DFT results

formula & functional & remark & average DOS within approximately ±0.4 eV of the Fermi level [states/eV per atom] & spin polarization P close to the Fermi level [%] & largest on-site spin moment [μB] & lab value \\
\hline
tetragonal ZnV$_{2}$O$_{4}$ & TM & not the ground state & 0.526 & 91.15 & 1.796 & ordered moment 0.65 μB (for V, 1.8 K, neutron powder diffraction) \\